First-principles data

Calculations on BaPbZr2O6 in Amm2 (at 9 GPa) with r2SCAN yield a lattice constant a of 8.220 Å, a lattice constant b of 5.822 Å, a lattice constant c of 5.861 Å, a density of 7.377 g/cm³, a mean distance to the nearest neighbour of 2.147 Å and a change in volume of -5.186 %.
Calculations on an atomically thin sheet of CrCl3 with PBEsol yield a lattice constant a of 5.933 Å, a mean distance to the nearest neighbour of 2.324 Å, a height between the outermost atoms of 2.640 Å, a shortest distance from Cr to its first shell of neighbours of 2.324 Å and a longest distance from Cr to its first shell of neighbours of 2.324 Å.
With PBEsol, we obtain for W2Si3C5 in R3m (-1% uniaxial strain along [0001]) a lattice constant a of 3.105 Å, a lattice constant c of 40.23 Å, a density of 7.594 g/cm³, a mean distance to the nearest neighbour of 1.921 Å, a shortest distance from C to its first shell of neighbours of 1.885 Å and a longest distance from C to its first shell of neighbours of 2.088 Å.
With PBE+U, we obtain for Fe3SbO4F3 in R32 a lattice constant a of 14.65 Å and a lattice constant c of 3.838 Å.
In experiments on unstrained HfS2 (1T, P-3m1), a = 3.63 Å. In experiments on unstrained HfS2 (hexagonal, P-3m1), the density is 6.03 g/cm³ (theoretical density). Calculations on 1T-HfS2 (-0.5% biaxial strain in the (0001) plane) with PBE+D3(BJ) yield a lattice constant a of 3.580 Å, a lattice constant c of 5.766 Å, a density of 6.293 g/cm³, a mean distance to the nearest neighbour of 2.532 Å, a shortest distance from S to its first shell of neighbours of 2.532 Å and a longest distance from S to its first shell of neighbours of 2.532 Å.
Calculations on Sr2SbVO6 in Pm (-2% uniaxial strain along [100]) with PBE yield a lattice constant a of 3.805 Å, a lattice constant b of 6.199 Å, a lattice constant c of 7.134 Å, a density of 4.541 g/cm³, a mean distance to the nearest neighbour of 1.996 Å and a shortest distance from Sr to its first shell of neighbours of 2.523 Å.
As measured, MgSiO3 (Pnma) has a = 4.929 Å (single crystal, single-crystal XRD, on the paper's own axes). As measured, unstrained MgSiO3 (perovskite, Pnma) has a density of 4.104 g/cm³. Calculations on bridgmanite (MgSiO3) in Pnma (-0.75% uniaxial strain along [100]) with PBEsol yield a lattice constant a of 4.907 Å, a lattice constant b of 6.931 Å, a lattice constant c of 4.796 Å, a density of 4.088 g/cm³, a mean distance to the nearest neighbour of 1.835 Å and a shortest distance from Si to its first shell of neighbours of 1.781 Å.
Experimentally, WP (Pnma) has a = 5.732, b = 3.249, c = 6.225 Å (single crystal, 120 K, single-crystal XRD, on the paper's own axes) and a density of 12.06 g/cm³ (MnP type, direct density measurement). Calculations on MnP-type WP in Pnma with PBE yield a lattice constant a of 5.754 Å, a lattice constant b of 3.269 Å, a lattice constant c of 6.252 Å, a density of 12.13 g/cm³, a mean distance to the nearest neighbour of 2.474 Å and a shortest distance from W to its first shell of neighbours of 2.474 Å.
With PBEsol, we obtain for Ni2PAs in P-6m2 (+3% biaxial strain in the (0001) plane) a lattice constant a of 3.602 Å, a lattice constant c of 4.791 Å, a density of 6.889 g/cm³, a mean distance to the nearest neighbour of 2.367 Å, a shortest distance from Ni to its first shell of neighbours of 2.334 Å and a longest distance from Ni to its first shell of neighbours of 2.457 Å.
With PBE, we obtain for Ga2Al3P3As2 in R3m a lattice constant a of 3.958 Å, a lattice constant c of 48.48 Å, a density of 3.507 g/cm³, a mean distance to the nearest neighbour of 2.407 Å, a shortest distance from As to its first shell of neighbours of 2.443 Å and a longest distance from As to its first shell of neighbours of 2.485 Å.
Measurements on ZnSO4 (Pnma) find a = 8.588, b = 6.74, c = 4.77 Å (298 K, X-ray powder diffraction, on the paper's own axes). Measurements on unstrained ZnSO4 (zinkosite, Pnma) find a density of 3.883 g/cm³ (298 K). Calculations on ZnSO4 in Pnma (+1.6% uniaxial strain along [010]) with PBEsol yield a lattice constant a of 8.586 Å, a lattice constant b of 6.784 Å, a lattice constant c of 4.758 Å, a density of 3.869 g/cm³, a mean distance to the nearest neighbour of 1.566 Å and a shortest distance from S to its first shell of neighbours of 1.476 Å.
Experimentally, CuInO2 (R-3m) has a = 3.292, c = 17.388 Å (delafossite). With r2SCAN, we obtain for 3R-CuInO2 a lattice constant a of 3.312 Å, a lattice constant c of 17.38 Å, a density of 6.348 g/cm³ and a mean distance to the nearest neighbour of 1.924 Å.
Calculations on Ti3PtSi4 in Pm (+1.5% biaxial strain in the (001) plane) with PBEsol yield a lattice constant a of 4.997 Å, a lattice constant b of 3.772 Å, a lattice constant c of 6.201 Å, a density of 6.413 g/cm³, a mean distance to the nearest neighbour of 2.486 Å and a shortest distance from Pt to its first shell of neighbours of 2.463 Å.
With r2SCAN, we obtain for Pb2SnSeTe2 in Imm2 (-1.6% biaxial strain in the (010) plane) a lattice constant a of 4.419 Å, a lattice constant b of 6.384 Å, a lattice constant c of 13.39 Å, a density of 7.625 g/cm³, a mean distance to the nearest neighbour of 3.097 Å and a shortest distance from Sn to its first shell of neighbours of 3.008 Å.
Calculations on MnSiSb2 in P3m1 (-1.5% biaxial strain in the (0001) plane) with LDA yield a lattice constant a of 3.892 Å, a lattice constant c of 7.563 Å, a density of 5.465 g/cm³, a mean distance to the nearest neighbour of 2.547 Å, a shortest distance from Mn to its first shell of neighbours of 2.534 Å and a longest distance from Mn to its first shell of neighbours of 2.548 Å.
With PBEsol, we obtain for Cs3BrI2 in C2/m (+1% biaxial strain in the (010) plane) a lattice constant a of 18.98 Å, a lattice constant b of 6.216 Å, a lattice constant c of 10.96 Å, a density of 4.603 g/cm³, a mean distance to the nearest neighbour of 3.793 Å and a shortest distance from Br to its first shell of neighbours of 3.741 Å.